Computed values

- trigonal BaZrAs2O8 in P-3, #147: HSE06 theoretical maximum bandgap in the neighbourhood of the Fermi energy 5.961 eV, theoretical energy of the lowest unoccupied state relative to the highest occupied state 5.961 eV
- monoclinic Mg2SnGeN4 in Pc, #7: WC theoretical maximum bandgap in the neighbourhood of the Fermi energy 1.803 eV, theoretical energy of the lowest unoccupied state relative to the highest occupied state 1.803 eV
- Ga7NP2As4 in P1: HSE06 theoretical maximum bandgap in the neighbourhood of the Fermi energy 0.921 eV, theoretical energy of the lowest unoccupied state relative to the highest occupied state 0.921 eV
- orthorhombic tantalum(V) oxide in Pmmn, #59, Sb at the Ta position, 6.25% Sb: PBEsol theoretical maximum bandgap in the neighbourhood of the Fermi energy 2.232 eV, theoretical energy of the lowest unoccupied state relative to the highest occupied state 2.232 eV; vs experiment: Ta2O5 (phase not stated): band gap = 4.0 eV (n-type)
- tetragonal BaCu2O2 in I41/amd, #141, Zn at the Cu position, 1 in 12: PBEsol (remark: doubtful: the moment doesn't fit the electron count, so bands are partly filled on this k-mesh) theoretical maximum bandgap in the neighbourhood of the Fermi energy 1.172 eV, theoretical energy of the lowest unoccupied state relative to the highest occupied state 0.000 eV
- CaSnO3 in R-3, Se substituting for O, 1 in 24: HSE06 theoretical maximum bandgap in the neighbourhood of the Fermi energy 3.692 eV, theoretical energy of the lowest unoccupied state relative to the highest occupied state 3.692 eV; vs experiment: undoped CaSnO3 (R-3): band gap = 4.4 eV (powder, optical absorption)
- rhombohedral Pb3SnS4 in R-3m, #166, neutral Sn-on-Pb antisite defect (site 1 of 2), 32-atom cell: HISS theoretical maximum bandgap in the neighbourhood of the Fermi energy 0.591 eV, theoretical energy of the lowest unoccupied state relative to the highest occupied state 0.591 eV
- rhombohedral PbGe2Br6 in R-3m, #166: r2SCANh theoretical maximum bandgap in the neighbourhood of the Fermi energy 2.905 eV, theoretical energy of the lowest unoccupied state relative to the highest occupied state 2.905 eV
- rhombohedral scandium sesquisulfide in R-3, #148, neutral Sc vacancy (site 3 of 3), 30-atom cell: HSE06 (remark: doubtful: a hybrid seldom loses a moment, so this one has probably kept a false state from its start) theoretical maximum bandgap in the neighbourhood of the Fermi energy 2.088 eV, theoretical energy of the lowest unoccupied state relative to the highest occupied state 0.000 eV, cell spin magnetic moment 0.000 μ_B, maximum spin magnetic moment on a single atom 0.001 μ_B; vs experiment: undoped Sc2S3 (Fddd): band gap = 2.8 eV
- SbTeI in C2/m, neutral Sb-on-I antisite, 36-atom cell: HSE06+D3(BJ) theoretical maximum bandgap in the neighbourhood of the Fermi energy 0.801 eV, theoretical energy of the lowest unoccupied state relative to the highest occupied state 0.801 eV; vs experiment: undoped SbTeI (phase not stated): optical gap = 1.25 eV (along c, light polarised E parallel to c)
- zinc metasilicate ilmenite, Sb at the Si position, 1 in 8: DD-RSH-CAM theoretical maximum bandgap in the neighbourhood of the Fermi energy 3.737 eV, theoretical energy of the lowest unoccupied state relative to the highest occupied state 2.318 eV, cell spin magnetic moment 1 μ_B, maximum spin magnetic moment on a single atom 0.201 μ_B
- anatase TiO2 in I41/amd: PBEsol theoretical maximum bandgap in the neighbourhood of the Fermi energy 2.107 eV, theoretical energy of the lowest unoccupied state relative to the highest occupied state 2.107 eV; vs experiment: band gap = 3.2 eV (anatase)
- rhombohedral Ga2Al5Sb7 in R3m, #160, neutral Ga vacancy (site 2 of 2), 42-atom cell: HSE06 (remark: doubtful) theoretical maximum bandgap in the neighbourhood of the Fermi energy 0.595 eV
- CsZnInCl6 in P312, neutral F interstitial, 27-atom cell: mBEEF theoretical maximum bandgap in the neighbourhood of the Fermi energy 2.276 eV, theoretical energy of the lowest unoccupied state relative to the highest occupied state 1.456 eV
- HfZr2S6, Ta at the Hf position in a sheet, 1 in 4: HSE12s theoretical maximum bandgap in the neighbourhood of the Fermi energy 1.546 eV
- orthorhombic germanium(IV) sulfide in Fdd2, #43: DSH theoretical maximum bandgap in the neighbourhood of the Fermi energy 4.597 eV, theoretical energy of the lowest unoccupied state relative to the highest occupied state 4.597 eV; vs experiment: GeS2 (phase not stated): band gap = 3.4 eV
- cubic calcium difluoride in Fm-3m, #225, K at the Ca position, 12.5% K: PBEsol (remark: doubtful: the cells may be in different spin or electronic states, so their differences needn't come from the stated change) theoretical maximum bandgap in the neighbourhood of the Fermi energy 7.258 eV; vs experiment: undoped CaF2 (Fm-3m): band gap = 12.0 eV (298 K)
- orthorhombic C2A in Ima2, #46, Ta at the Al position (4-fold site), 1 in 8: BEEF-vdW theoretical maximum bandgap in the neighbourhood of the Fermi energy 1.899 eV, theoretical energy of the lowest unoccupied state relative to the highest occupied state 1.771 eV
- orthorhombic ScAuO3 in Cmmm, #65: GW (G0W0 from r2SCAN) theoretical maximum bandgap in the neighbourhood of the Fermi energy 2.367 eV, theoretical energy of the lowest unoccupied state relative to the highest occupied state 2.367 eV
- Mg3CdZn3O7 in R3m, neutral Mg-on-Zn antisite (site 1 of 3), 42-atom cell: HSE06 theoretical maximum bandgap in the neighbourhood of the Fermi energy 2.163 eV, theoretical energy of the lowest unoccupied state relative to the highest occupied state 2.163 eV
- hexagonal Cd2ZnS3 in P63mc, #186, Hg at the Zn position, 1 in 6: GW (G0W0 from PBEsol) theoretical maximum bandgap in the neighbourhood of the Fermi energy 1.919 eV, theoretical energy of the lowest unoccupied state relative to the highest occupied state 1.919 eV
- GaAl4P2Sb3 in Imm2: HSEsol theoretical maximum bandgap in the neighbourhood of the Fermi energy 1.316 eV, theoretical energy of the lowest unoccupied state relative to the highest occupied state 1.316 eV
- In5AlP4As2 in Pm, neutral As-on-P antisite (site 3 of 4), 24-atom cell: HSE06 theoretical maximum bandgap in the neighbourhood of the Fermi energy 1.313 eV, theoretical energy of the lowest unoccupied state relative to the highest occupied state 1.313 eV
- rhombohedral Ca3Y3AgS8 in R-3m, #166: SOGGA11-X theoretical maximum bandgap in the neighbourhood of the Fermi energy 2.947 eV, theoretical energy of the lowest unoccupied state relative to the highest occupied state 2.947 eV
- alpha-quartz germanium oxide in P3121, #152: r2SCAN0 theoretical maximum bandgap in the neighbourhood of the Fermi energy 6.643 eV, theoretical energy of the lowest unoccupied state relative to the highest occupied state 6.643 eV; vs experiment: band gap = 6.6 eV (hexagonal, quartz type)
- tetragonal Cu2MoSe4 in I-42m, #121: EV93 theoretical maximum bandgap in the neighbourhood of the Fermi energy 0.990 eV, theoretical energy of the lowest unoccupied state relative to the highest occupied state 0.990 eV
- rhombohedral Ga4Al3Sb7 in R3, #146, neutral Cu interstitial, 28-atom cell: HSE06 theoretical maximum bandgap in the neighbourhood of the Fermi energy 1.027 eV, theoretical energy of the lowest unoccupied state relative to the highest occupied state 0.000 eV
- Al3PO7 in R3m, neutral H interstitial, 33-atom cell: HSE06 theoretical maximum bandgap in the neighbourhood of the Fermi energy 6.932 eV, theoretical energy of the lowest unoccupied state relative to the highest occupied state 0.000 eV
- trigonal Hf3S5Te in P31m, #157: BEEF-vdW theoretical maximum bandgap in the neighbourhood of the Fermi energy 0.890 eV, theoretical energy of the lowest unoccupied state relative to the highest occupied state 0.890 eV
- NaMgIrH6 in F-43m: HSE06 theoretical maximum bandgap in the neighbourhood of the Fermi energy 4.663 eV, theoretical energy of the lowest unoccupied state relative to the highest occupied state 4.663 eV
- monoclinic Cs2Hg3Se4 in C2/m, #12, neutral Cs interstitial, 36-atom cell: PBEsol (remark: doubtful: the moment doesn't fit the electron count, so bands are partly filled on this k-mesh) theoretical maximum bandgap in the neighbourhood of the Fermi energy 0.681 eV, theoretical energy of the lowest unoccupied state relative to the highest occupied state 0.000 eV; vs experiment: undoped Cs2Hg3Se4 (Ibam): optical gap = 2.1 eV (at an unstated temperature)
- orthorhombic Mg2RuH4 in Cmcm, #63, Os at the Ru position, 1 in 8: PBEsol theoretical maximum bandgap in the neighbourhood of the Fermi energy 0.850 eV, theoretical energy of the lowest unoccupied state relative to the highest occupied state 0.850 eV